Calculated properties

CrWF6 (#148)
functional: r2SCAN
largest local moment: 2.64 μB
saturation magnetization: 0.69 T
min(E_non-FM) − EFM: 15 meV per magnetic atom

Na2FeCuAs2 (#72)
functional: r2SCAN+rVV10
largest local moment: 3.06 μB
saturation magnetization: 0.00 T
absolute value of the spin polarization at EF: 0.0 %
min(E_non-FM) − EFM: -208 meV per magnetic atom

KOs2O6 (Fd-3m)
functional: r2SCAN
largest local moment: 0.66 μB
saturation magnetization: 0.00 T
absolute value of the spin polarization at EF: 0.0 %
min(E_non-FM) − EFM: -57 meV per magnetic atom

U2Ge (#62)
functional: r2SCAN
largest local moment: 1.84 μB
saturation magnetization: 0.00 T
absolute value of the spin polarization at EF: 0.0 %
min(E_non-FM) − EFM: -4 meV per magnetic atom

FeAl3O6 (#155)
functional: r2SCAN+U
largest local moment: 3.92 μB
saturation magnetization: 0.00 T
min(E_non-FM) − EFM: -172 meV per magnetic atom

ilmenite NiTiO3 (R-3)
functional: r2SCAN+U
largest local moment: 1.69 μB
saturation magnetization: 0.00 T
min(E_non-FM) − EFM: -2 meV per magnetic atom
measured: ordered moment 2.25 μB (powder, for Ni, neutron diffraction), saturation moment per atom 0.446 μB (in a saturating field, 1.5 K, pulsed-field magnetisation)

MnTcO3 (R32)
functional: HSE06
largest local moment: 4.13 μB
saturation magnetization: 0.00 T

LiCo3N (#221)
functional: r2SCAN
largest local moment: 1.66 μB
saturation magnetization: 1.12 T
absolute value of the spin polarization at EF: 57 %
min(E_non-FM) − EFM: 87 meV per magnetic atom

Mn3Co6Sn2Sb (#71)
functional: r2SCAN
largest local moment: 3.46 μB
saturation magnetization: 1.19 T
absolute value of the spin polarization at EF: 62 %
min(E_non-FM) − EFM: 123 meV per magnetic atom

CrNbF6 (#87)
functional: r2SCAN+U
largest local moment: 3.14 μB
saturation magnetization: 0.45 T
min(E_non-FM) − EFM: 2 meV per magnetic atom

lithium iron nitride (#72)
functional: r2SCAN
largest local moment: 2.97 μB
saturation magnetization: 0.00 T
min(E_non-FM) − EFM: -741 meV per magnetic atom

elpasolite Cs2KYbF6
functional: r2SCAN
largest local moment: 0.96 μB
saturation magnetization: 0.06 T
min(E_non-FM) − EFM: 0.0 meV per magnetic atom

FeH2F5 (#15)
functional: r2SCAN
largest local moment: 4.00 μB
saturation magnetization: 0.00 T
min(E_non-FM) − EFM: -132 meV per magnetic atom

Cr3P3N8 (R-3m)
functional: PBE
largest local moment: 1.78 μB
saturation magnetization: 0.00 T
absolute value of the spin polarization at EF: 0.0 %
min(E_non-FM) − EFM: -228 meV per magnetic atom

Li2Fe3O5 (P1)
functional: PBE+U
remark: the magnetic order is undecided
largest local moment: 3.89 μB
saturation magnetization: 0.00 T
min(E_non-FM) − EFM: -43 meV per magnetic atom

MnTcO4 (#13)
functional: r2SCAN
largest local moment: 2.43 μB
saturation magnetization: 0.00 T